Simulation summary

Compound; Symmetry; System; Method; Remark; Result; measured
W2MoO9; P-3m1; (0001)-plane biaxial strain: +1%; PBE; -; "a-axis length 5.470 angstrom; c 6.556 angstrom; ρ 5.940 g/cm3; mean nearest-neighbour distance 1.918 angstrom; distance from tungsten to the closest atom in its first coordination shell 1.923 angstrom; d_max from W to its first coordination shell 1.923 angstrom"; -
GaSc2Al3N6; Amm2; -; r2SCAN; -; calculated band-gap energy 2.09 eV; -
olivine Mg2SiO4; -; +1.6% strain along [100], no Poisson relaxation; rigid-ion Morse (force field); -; "strain-induced change in total energy 1.415 meV/atom; longitudinal stress in uniaxial tension (+) or compression (−) 2.603 GPa"; -
Na2TaNbO6; P4/mmm; -1.5% uniaxial strain along [100]; PBEsol; -; "c 7.909 angstrom; ρ 5.681 g/cm3; mean nearest-neighbour distance 2.119 angstrom; distance from niobium to the closest atom in its first coordination shell 1.943 angstrom; d_max from Nb to its first coordination shell 1.977 angstrom; mean strain normal to the load axis 0.213 %"; -
GeS2; I-42d; +3% uniaxial deformation along [110]; HSE06@PBE; -; calculated Eg (direct) 3.601 eV; -
HfZr2SiO8; C222; -; r2SCAN; -; ΔHf -3.46 eV per atom; -
MnFe3; P4/mmm; -; PBEsol; -; "ρ 8.561 g/cm3; mean nearest-neighbour distance 2.408 angstrom; a-axis length 2.769 angstrom; c 5.628 angstrom; closest interatomic contact involving iron 2.404 angstrom"; -
CaSn3Se2S2; P4/mmm; +2% biaxial strain in the (001) plane; r2SCAN; -; cell volume per atom 26.6 Å³/atom; -
YSi2NbO8; I-4m2; -; PBEsol; doubtful: it includes the strain energy of another functional's geometry; ΔHf -3.01 eV per atom; -
vacancy-ordered double perovskite Rb2WCl6; Fm-3m; -1% biaxial strain in the (111) plane; SevenNet-l3i5 (machine-learned potential); -; cell volume per atom 29.8 Å³/atom; unstrained Rb2WCl6 (Fm-3m): volume = 27.42 Å³/atom (293 K, diffraction)
TaIr2WO8; Cmm2; -; r2SCAN; -; "ρ 10.70 g/cm3; mean nearest-neighbour distance 1.962 angstrom; a-axis length 6.578 angstrom; length of lattice vector b 6.632 angstrom; c 6.239 angstrom; average of the 6 shortest interatomic distances from the Ir site 2.059 angstrom"; -
Mg3Zn5O8; P3m1; P3m1 chemical order, 38% hetero-pairs; r2SCAN; -; calculated band-gap energy 1.81 eV; -
NaAgSc2Te2Se2; P4/mmm; +1.8% shear deformation between [110] and [001]; LAK; -; "DOS near EF (about ±0.2 eV) 0.221 states/eV per atom; strain-induced change in total energy 0.686 meV/atom; τ 0.484 GPa"; -
α-GeTe; -; 4 GPa; HSE06; -; calculated Eg (direct) 0.626 eV; -
La3NbO7; Cmcm; +1.2% uniaxial deformation along [100]; LDA; -; calculated Eg (direct) 3.000 eV; -
ZrNiSi4; P2/c; -; PW91; -; DOS near EF (about ±0.4 eV) 0.300 states/eV per atom; -